{"formula": "GaIn₂PAs₂", "sg": "#44", "xc": "DFT (PBE)", "a-axis length [Å]": 4.199, "lattice constant b [Å]": 12.67, "c [Å]": 5.971, "ρ_calc [g/cm3]": 5.020, "average nearest-neighbour interatomic distance [Å]": 2.512, "closest atom–atom distance [Å]": 2.464}
{"formula": "L1₁-ordered CuPt", "case": "Pd_{Pt}, substitution level 1/16", "xc": "DFT (PBEsol)", "a-axis length [Å]": 2.695, "c [Å]": 12.76, "avg. dopant–NN distance (12 neighbors) [Å]": 2.663, "ΔV_atom/V_atom [%]": -0.164}
{"formula": "NiPd₂RuGe₂", "sg": "#115", "xc": "DFT (PBEsol)", "a-axis length [Å]": 3.633, "c [Å]": 6.412, "ρ_calc [g/cm3]": 10.16, "average nearest-neighbour interatomic distance [Å]": 2.426, "closest atom–atom distance [Å]": 2.420}
{"formula": "corundum-type In₂S₃", "case": "Ge_{In}, substitution level 1/12", "xc": "DFT (PBEsol)", "a-axis length [Å]": 6.548, "c [Å]": 17.59, "avg. dopant–NN distance (6 neighbors) [Å]": 2.545, "ΔV_atom/V_atom [%]": -0.635}
{"formula": "rhombohedral perovskite CsGeBr₃", "xc": "DFT (PBEsol)", "a-axis length [Å]": 7.738, "c [Å]": 9.552, "lab value": "a = 7.899, c = 9.998 Å (powder X-ray diffraction)"}
{"formula": "YSc4InN6", "sg": "C2/m", "case": "Zr substituting for Sc (site 2 of 2), 1 in 12", "xc": "DFT (PBEsol)", "a-axis length [Å]": 5.585, "lattice constant b [Å]": 9.762, "c [Å]": 5.590, "avg. dopant–NN distance (6 neighbors) [Å]": 2.246, "ΔV_atom/V_atom [%]": 0.197}
{"formula": "LuRbOS", "sg": "#160", "xc": "DFT (PBE)", "a-axis length [Å]": 3.683, "c [Å]": 21.59, "ρ_calc [g/cm3]": 6.059, "average nearest-neighbour interatomic distance [Å]": 2.615, "closest atom–atom distance [Å]": 2.343}
{"formula": "Si6C5Ge", "sg": "Pmm2", "case": "Al substituting for Si (site 3 of 4), 1 in 24", "xc": "DFT (PBEsol)", "a-axis length [Å]": 3.125, "lattice constant b [Å]": 9.801, "c [Å]": 4.576, "avg. dopant–NN distance (4 neighbors) [Å]": 2.009, "ΔV_atom/V_atom [%]": 0.788}
{"formula": "ordered Cs₀.₅Rb₀.₅SbO₃", "sg": "#225", "case": "Tl_{Rb}, substitution level 1/4", "xc": "DFT (r2SCAN)", "a-axis length [Å]": 8.175, "avg. dopant–NN distance (12 neighbors) [Å]": 2.833, "ΔV_atom/V_atom [%]": 0.419}
{"formula": "ordered Mg₀.₂₅Zn₀.₇₅O", "sg": "#156", "xc": "DFT (PBE)", "a-axis length [Å]": 3.293, "c [Å]": 21.04}
{"formula": "SnAl₂Zn₃O₈", "sg": "#8", "case": "Ga_{Al} (site 2 of 2), substitution level 1/4", "xc": "DFT (r2SCAN)", "a-axis length [Å]": 17.18, "lattice constant b [Å]": 3.200, "c [Å]": 5.539, "avg. dopant–NN distance (5 neighbors) [Å]": 1.928, "ΔV_atom/V_atom [%]": 1.151}
{"formula": "ordered Ge₁.₅Si₁.₅N₄", "sg": "#174", "xc": "DFT (PBEsol)", "a-axis length [Å]": 7.833, "c [Å]": 2.994}
{"formula": "1T-TiSe2", "sg": "P-3m1", "case": "Sb substituting for Se, 1 in 18", "xc": "r²SCAN+D3(BJ)", "a-axis length [Å]": 3.541, "c [Å]": 6.003, "avg. dopant–NN distance (3 neighbors) [Å]": 2.801, "ΔV_atom/V_atom [%]": -0.368}
{"formula": "InBaBO₃F₂", "sg": "#190", "case": "Be_{B}, substitution level 1/6", "xc": "DFT (PBEsol)", "a-axis length [Å]": 5.025, "c [Å]": 9.644, "avg. dopant–NN distance (3 neighbors) [Å]": 1.531, "ΔV_atom/V_atom [%]": 0.451}
{"formula": "rock-salt TiN", "sg": "#225", "case": "Se_{N}, substitution level 1/16", "xc": "DFT (PBE)", "a-axis length [Å]": 4.323, "avg. dopant–NN distance (6 neighbors) [Å]": 2.391, "ΔV_atom/V_atom [%]": 5.332}
{"formula": "Co₃Nb₂Ta", "sg": "#123", "case": "niobium-site vanadium, substitution level 1/8", "xc": "DFT (r2SCAN)", "a-axis length [Å]": 3.064, "c [Å]": 9.194, "avg. dopant–NN distance (8 neighbors) [Å]": 2.625, "ΔV_atom/V_atom [%]": -1.327}
{"formula": "β-Si₃N₄", "xc": "DFT (PBE)", "a-axis length [Å]": 7.661, "c [Å]": 2.925, "lab value": "a = 7.607, c = 2.911 Å"}
{"formula": "V₂MgO₆", "sg": "#12", "xc": "DFT-LDA", "a-axis length [Å]": 9.149, "lattice constant b [Å]": 3.460, "c [Å]": 6.542, "ρ_calc [g/cm3]": 3.910, "average nearest-neighbour interatomic distance [Å]": 1.744, "conventional unit-cell parameter β [degrees]": 114.3, "lab value": "a = 9.279, b = 3.502, c = 6.731 Å (powder, X-ray diffraction, on the paper's own axes)"}
{"formula": "CGeSi₆", "sg": "#156", "case": "Al_{Ge}, substitution level 1/4", "xc": "DFT (PBE)", "a-axis length [Å]": 3.682, "c [Å]": 12.45, "avg. dopant–NN distance (4 neighbors) [Å]": 2.382, "ΔV_atom/V_atom [%]": 0.004}
{"formula": "ordered GeSb₂Se₁.₅Te₂.₅", "case": "isolated sheet", "xc": "DFT (PBEsol)", "a-axis length [Å]": 4.100, "lattice constant b [Å]": 7.098, "thickness excluding van der Waals radii [Å]": 10.82}
{"formula": "GeO", "case": "isolated sheet", "xc": "DFT (PBEsol)", "a-axis length [Å]": 2.950, "lattice constant b [Å]": 4.426, "average nearest-neighbour interatomic distance [Å]": 1.947, "thickness excluding van der Waals radii [Å]": 2.281, "mean nearest-neighbour (NN) distance of germanium for a coordination number of 3 [Å]": 1.949}
{"formula": "SnPbSeTe", "sg": "#160", "xc": "DFT (PBE)", "a-axis length [Å]": 4.454, "c [Å]": 21.92, "ρ_calc [g/cm3]": 7.043, "average nearest-neighbour interatomic distance [Å]": 3.090, "closest atom–atom distance [Å]": 3.056}
{"formula": "ordered Hf₀.₅Ti₀.₅NF", "sg": "#6", "case": "H_{F} (next to 2 Hf and 1 Ti), substitution level 1/8", "xc": "DFT (PBEsol)", "a-axis length [Å]": 4.761, "lattice constant b [Å]": 3.206, "c [Å]": 4.854, "avg. dopant–NN distance (3 neighbors) [Å]": 2.215, "ΔV_atom/V_atom [%]": -0.441}
{"formula": "Ni₂LaP₂", "sg": "#139", "xc": "DFT (PBE)", "a-axis length [Å]": 4.009, "c [Å]": 9.650, "ρ_calc [g/cm3]": 6.813, "average nearest-neighbour interatomic distance [Å]": 2.470, "closest atom–atom distance [Å]": 2.311, "lab value": "a = 4.014, c = 9.647 Å (room-temperature powder XRD)"}